First-principles data

CdGa2SiO6 (P-6m2) / SevenNet-l3i5 (machine-learned potential) / formation enthalpy -1.48 eV atom⁻¹
Sn2Au2CuMn3 (Amm2, orthorhombic), +2% uniaxial strain along [100] / rSCAN / calculated band gap 0.00 eV
Mg2YbSb2 (P-3m1, trigonal) / PET-OMat-S (machine-learned potential) (remark: doubtful: it relaxed to a cell whose proportions differ from the given one's by over 8%) / volume per atom 26.9 Å³ per atom; vs experiment: volume = 28.24 Å³/atom (diffraction)
ScTlS2 (P6_3/mmc, hexagonal) / GGA-PBEsol / static dielectric constant 27.8
Cu2AgNi (P4mm, tetragonal) / GGA-PBEsol / volume per atom 12.5 Å³ per atom
Ca3ZnF8 (Cmmm), -3.6% biaxial strain in the (100) plane / HSE06 hybrid DFT (remark: doubtful: it includes the strain energy of another functional's geometry) / total energy per atom referenced to zero strain 34.20 meV atom⁻¹
cubic SnMg2 / GGA-PBE / volume per atom 26.3 Å³ per atom; vs experiment: volume = 25.80 Å³/atom (diffraction)
KSbO2S (P4mm), +4.5% shear strain between [001] and [110] / GGA-PBEsol / calculated band gap 0.00 eV
Ga4Te2SeS (P3m1) / PBE+D3(BJ) / average distance from each atom to its closest neighbor 2.502 Å / unit cell dimension a 3.899 Å / unit-cell parameter c 16.15 Å / avg. NN distance at the Ga site (4 neighbors) 2.530 Å
InCuGa2 (P4/mmm, tetragonal) / GGA-PBEsol / min. optical phonon freq. at Γ (imag. as negative) -64.92 cm⁻¹
MgO (P42/mnm), +2% uniaxial strain along [001], other dimensions held / LAK / m_e* 0.37 m_0
HfNiSi2 (Pmn21), +0.5% biaxial strain in the (001) plane / WC / volume per atom 14.0 Å³ per atom
WHfLi2O6 (R3, rhombohedral), on the lattice of Li2TiWO6 / mBJ (remark: doubtful) / harmonic mean of the directional hole effective masses 2.683 m_0
HgMgLi2 (Fm-3m, cubic) / GGA-PBEsol / volume per atom 16.6 Å³ per atom
HfZr3CN3 (R3m) / GGA-PBE / volume per atom 12.3 Å³ per atom
Sr6CN2S (P4/mmm, tetragonal) / GGA-PBEsol / min. optical phonon freq. at Γ (imag. as negative) -182.2 cm⁻¹
V2S3Se, 2D slab, on the lattice of Sn2S3Se / GGA-PBEsol / net magnetization 0.33 μ_B/atom
VTi2Hf2N5 (I4/mmm, tetragonal), at 4 GPa / GGA-PBEsol / volumetric change -1.347 %
ReAgS4 (I4_1/amd, tetragonal) / GGA-PBEsol / harmonic mean of the directional hole effective masses 1.748 m_0
NiCoIrTi (Pmmm, orthorhombic) / TPSS / calculated band gap 0.00 eV
Al2Sn (Immm, orthorhombic), at 1 GPa / GGA-PBE / calculated band gap 0.00 eV
Sn4Se3STe4, 2D slab, +1% biaxial strain in its plane / PET-MAD-S 1.6 (machine-learned potential) / total energy per atom referenced to zero strain 1.903 meV atom⁻¹ / average in-plane stress (tensile positive) 0.665 N/m
Al2TaTi5C4 (P3m1, trigonal), -1.2% biaxial strain in the (0001) plane / revTPSS / DOS within ~0.4 eV of E_F 0.330 states/eV per atom
SnZrTe4, 2D slab / GGA-PBE / average distance from each atom to its closest neighbor 2.923 Å / out-of-plane distance between the outermost atoms 3.575 Å / unit cell dimension a 3.980 Å / b-axis length 7.261 Å / avg. NN distance at the Te site (3 neighbors) 2.955 Å